First-principles data

Task: estimate the LDA result for Al12As9Sb2P (No. 6).
Answer: direction-averaged hole mass mh (harmonic mean) 0.223 m_0

Task: estimate the LDA result for V4ON3 (No. 221).
Answer: V/N 8 Å³ per atom

Task: estimate the LAK result for a neutral sulfur-on-silver antisite defect in silver chromium sulfide (AgCrS2) (No. 160) (under -2% of biaxial strain in the (0001) plane, 28-atom cell).
Answer: calculated maximum gap around the Fermi energy 1.402 eV and calculated energy of the lowest unoccupied state relative to the highest occupied state 0.000 eV

Task: estimate the r2SCAN result for the (010) surface plane of Ta-Pt-Al compound TaPtAl2 (No. 26) (17.0 Å film).
Answer: density of states within about 0.2 eV of the Fermi energy 0.569 states/eV per atom

Q: What does TASK give for ilmenite-type CaSnO3?
A: The calculated band-gap energy is 4.9 eV.
Measurements on it find a band gap of 4.4 eV (powder, optical absorption).

Q: What does PBE+D3 give for a nanosheet of ordered In0.375Ga0.625Se (No. 8) (2 layers)?
A: The calculated minimum direct energy gap is 1.376 eV.

Task: estimate the PBE result for ordered Cd0.5Zn0.5Se0.25Te0.75 (No. 25).
Answer: lattice constant a 4.428 Å, lattice parameter b 8.901 Å, unit cell dimension c 6.321 Å, D_calc 5.449 g cm⁻³, avg. NN distance rNN 2.655 Å and mean bond length at the Cd site for 4-fold coordination 2.804 Å

Q: What does r2SCAN give for the neutral magnesium vacancy (site 2 of 2) in ordered Mg0.25Zn0.75O (No. 156) (48-atom cell) (remark: doubtful: the moment doesn't fit the electron count, so bands are partly filled on this k-mesh)?
A: The net magnetic moment of the simulation cell (spin only) is 1.75 μ_B and the largest single-site spin moment (m_max) is 0.307 μ_B.